Calculated properties

InScTe₃ (Cmc2₁, no. 36) by r2SCAN+rVV10 → incompressibility 27 GPa
Ca₃CdO₄ (Imm2, no. 44) by r2SCAN meta-GGA → incompressibility 99 GPa
Mn2Mo3O8 (P63mc) by r2SCAN meta-GGA → incompressibility 173 GPa
HgLiO₄P (P4̄2₁m, no. 113) by r2SCAN meta-GGA → incompressibility 87 GPa
Cu₂S₃Si (Cmc2₁, no. 36) by r2SCAN+rVV10 → incompressibility 92 GPa
TlLaTe4 (P4/nbm) by r2SCAN+rVV10 → incompressibility 34 GPa
Cu8Al (I4/mmm) by r2SCAN meta-GGA → incompressibility 158 GPa
BrSb₂Se (R3̄m, no. 166) by r2SCAN+rVV10 → incompressibility 25 GPa
LaZnGa (C2/m) by r2SCAN meta-GGA → incompressibility 58 GPa
AsGeRh₂ (Pmc2₁, no. 26) by r2SCAN+rVV10 → incompressibility 185 GPa
Hf4Os5Al (P4/mmm) by r2SCAN meta-GGA → incompressibility 240 GPa
Cu2V2O7 (P-1) by r2SCAN+U → incompressibility 82 GPa; vs experiment: bulk modulus = 67 GPa (give or take 8, at room temperature, by x-ray diffraction under pressure, on a single crystal)
HfNZr₂ (Cmc2₁, no. 36) by r2SCAN meta-GGA → incompressibility 139 GPa
CrMn₂O₆Sb (P2₁/c, no. 14) by r2SCAN meta-GGA → incompressibility 195 GPa
niobyl arsenate (C2/c, no. 15) by r2SCAN+rVV10 → incompressibility 252 GPa
PrPd2Sn4 (Pnma) by r2SCAN+rVV10 → incompressibility 83 GPa
CeHf₇O₁₆ (P1, no. 1) by r2SCAN+rVV10 → incompressibility 220 GPa
GaNdSb₂ (I4̄2d, no. 122) by r2SCAN meta-GGA → incompressibility 65 GPa
ordered In₁.₅Ga₀.₅O₃ (Ia3̄, no. 206) by r2SCAN+rVV10 → incompressibility 182 GPa
Li₂S₃Si (Cmc2₁, no. 36) by r2SCAN meta-GGA → incompressibility 39 GPa
RbY3S4 (R-3m) by r2SCAN meta-GGA → incompressibility 65 GPa
SrLaMgRuO6 (P21) by r2SCAN meta-GGA → incompressibility 148 GPa
Cs₂S₄Zn₃ (Ibam, no. 72) by r2SCAN meta-GGA → incompressibility 33 GPa
Co₆Ge₆Ti (P6/mmm, no. 191) by r2SCAN meta-GGA → incompressibility 191 GPa